Computed values

CuAuSn8 (space group C222) / PBEsol (remark: without LO-TO splitting) / highest-frequency Γ mode without LO–TO splitting: 156 cm⁻¹
C11b niobium disilicide / r2SCAN (remark: without LO-TO splitting) / highest-frequency Γ mode without LO–TO splitting: 329 cm⁻¹
HfTaSe4, nanosheet, in-plane strain: -3%, biaxial / PBE (remark: without LO-TO splitting) / highest-frequency Γ mode without LO–TO splitting: 251 cm⁻¹
germanium selenide, nanosheet, in-plane strain: -1%, biaxial / PW91 (remark: without LO-TO splitting) / highest-frequency Γ mode without LO–TO splitting: 223 cm⁻¹
Mg2Cd2TeSe3 (space group R3m) / PET-OMat-S (machine-learned potential) (remark: without LO-TO splitting) / highest-frequency Γ mode without LO–TO splitting: 304 cm⁻¹
GaAl (space group R-3m), -2% biaxial strain parallel to (0001) / PET-OMAD-S (machine-learned potential) (remark: without LO-TO splitting) / highest-frequency Γ mode without LO–TO splitting: 242 cm⁻¹
LiCaGaAs2 (space group P3m1), -1.2% biaxial strain in the (0001) plane / PBE (remark: without LO-TO splitting) / highest-frequency Γ mode without LO–TO splitting: 383 cm⁻¹
AuZn (space group Fd-3m), on the lattice of LiZn / PBEsol (remark: without LO-TO splitting) / highest-frequency Γ mode without LO–TO splitting: 200 cm⁻¹
SiC7 (space group P-43m), +2.4% biaxial strain parallel to (001) / PBE (remark: without LO-TO splitting) / highest-frequency Γ mode without LO–TO splitting: 1173 cm⁻¹
NaBr2F (space group P4/mmm) / WC (remark: without LO-TO splitting) / highest-frequency Γ mode without LO–TO splitting: 280 cm⁻¹
hexagonal-diamond Ge (space group P63/mmc), +1.2% biaxial strain in the (10-10) plane / PBE (remark: without LO-TO splitting) / highest-frequency Γ mode without LO–TO splitting: 274 cm⁻¹; vs measured: unstrained Ge (4-layer polytype, P63/mmc): highest zone-centre phonon 299 cm⁻¹ (powder, Raman)
wurtzite indium antimonide, +1% biaxial strain parallel to (11-20) / MACE-MPA-0 (machine-learned potential) (remark: without LO-TO splitting) / highest-frequency Γ mode without LO–TO splitting: 170 cm⁻¹; vs measured: unstrained InSb (F-43m): highest zone-centre phonon 179.5 cm⁻¹ (300 K, THz-TDS and far-FTIR reflectivity)
Ge5Si3 (space group P3m1) / Tersoff (force field) (remark: without LO-TO splitting) / highest-frequency Γ mode without LO–TO splitting: 437 cm⁻¹
CrIr3 (space group Pm-3m) / PET-OMat-S (machine-learned potential) (remark: without LO-TO splitting) / highest-frequency Γ mode without LO–TO splitting: 177 cm⁻¹
Cu4NH (space group P-43m), +1.2% biaxial strain parallel to (001) / PET-OMat-S (machine-learned potential) (remark: without LO-TO splitting) / highest-frequency Γ mode without LO–TO splitting: 1238 cm⁻¹
CdBe4S5 (space group R3m) / PET-OMAD-S (machine-learned potential) (remark: without LO-TO splitting) / highest-frequency Γ mode without LO–TO splitting: 640 cm⁻¹
In2GaAs3 (space group I-4m2) / r2SCAN (remark: without LO-TO splitting) / highest-frequency Γ mode without LO–TO splitting: 242 cm⁻¹
Ge2HfTiO6 (space group Pmm2) / SevenNet-0 (machine-learned potential) (remark: without LO-TO splitting) / highest-frequency Γ mode without LO–TO splitting: 878 cm⁻¹
Cu2AgIn (space group F-43m) / r2SCAN (remark: without LO-TO splitting) / highest-frequency Γ mode without LO–TO splitting: 172 cm⁻¹
YAlN2 (space group P-6m2) / MACE-MPA-0 (machine-learned potential) (remark: without LO-TO splitting) / highest-frequency Γ mode without LO–TO splitting: 652 cm⁻¹
tetradymite-type Sb2SeTe2 (space group R-3m), -1.6% biaxial strain parallel to (0001) / PET-OMAD-S+D3(BJ) (machine-learned potential) (remark: without LO-TO splitting) / highest-frequency Γ mode without LO–TO splitting: 182 cm⁻¹; vs measured: unstrained Sb2SeTe2 (rhombohedral tetradymite-type, R-3m): highest zone-centre phonon 168 cm⁻¹ (300 K, polarised micro-Raman)
CdHgSe2 (space group P3m1), uniaxially strained by +1.5% along [1-100] / Stillinger-Weber (force field) (remark: without LO-TO splitting) / highest-frequency Γ mode without LO–TO splitting: 248 cm⁻¹
Ge2Au2Te5 (space group P-3m1) / rVV10 (remark: without LO-TO splitting) / highest-frequency Γ mode without LO–TO splitting: 143 cm⁻¹
In5Al2P5Sb2 (space group R3m) / PET-OMat-S (machine-learned potential) (remark: without LO-TO splitting) / highest-frequency Γ mode without LO–TO splitting: 421 cm⁻¹
auricupride (AuCu3), under uniaxial strain of +3% in the [001] direction, other dimensions fixed / PBEsol (remark: without LO-TO splitting) / highest-frequency Γ mode without LO–TO splitting: 211 cm⁻¹
PbSnCO (space group P3m1) / rev-vdW-DF2 (remark: without LO-TO splitting) / highest-frequency Γ mode without LO–TO splitting: 561 cm⁻¹
GeSi7C8 (space group P3m1) / SevenNet-l3i5 (machine-learned potential) (remark: without LO-TO splitting) / highest-frequency Γ mode without LO–TO splitting: 907 cm⁻¹
AlB2-type TiB2 (space group P6/mmm) / SevenNet-0 (machine-learned potential) (remark: without LO-TO splitting) / highest-frequency Γ mode without LO–TO splitting: 788 cm⁻¹
AlGa3N4 (space group P3m1), -2.25% uniaxial strain along [11-20] / PBEsol (remark: without LO-TO splitting) / highest-frequency Γ mode without LO–TO splitting: 764 cm⁻¹
KSrCO3F (space group P-6m2), uniaxially strained by +1.5% along [0001] / PBE (remark: without LO-TO splitting) / highest-frequency Γ mode without LO–TO splitting: 1398 cm⁻¹
Li2MgSn (space group Fm-3m), at the lattice parameters of Li2MgPb / PBE (remark: without LO-TO splitting) / highest-frequency Γ mode without LO–TO splitting: 304 cm⁻¹
SiGe3 (space group P-4m2), +1.2% biaxial strain in the (001) plane / GFN1-xTB (tight binding) (remark: without LO-TO splitting) / highest-frequency Γ mode without LO–TO splitting: 311 cm⁻¹